Simulation summary

Within r2SCAN, a (011)-oriented NaLi3Hg2O4 surface (space group Pm) is found to have a surface energy per unit area of 0.42 J/m². Within r2SCAN, Zn2AuO3 (space group C2/m) is found to have a volume of 12.6 Å^3/atom. NiAl2(P2S6)S2 (space group C2/m) was studied in r²SCAN+rVV10, by a search for non-collinear orders, where its total magnetization from a noncollinear calculation equals 0.00 μB per formula unit. SbSe3 (space group P21) was studied in r²SCAN+rVV10, where its volume equals 28.8 Å^3/atom. Mn3Pd2Zn (space group C2/m) was studied in r2SCAN, where its magnetic moment per atom equals 0.00 Bohr magnetons per atom. Within r²SCAN+rVV10, LuSiBr6 (space group P-31m) is found to have a magnetic moment per atom of 0.00 Bohr magnetons per atom. Within r2SCAN, ScFeGe (space group P-62m) is found to have a shear modulus of 73 GPa and a Young's modulus of 181 GPa. Within r2SCAN, In2Ga3N5 (space group P21) is found to have a theoretical E_g (direct) of 1.22 eV. In experiments on In2Ga3N5 (alloy, P63mc), the band gap is 2.05 eV (film, optical transmission).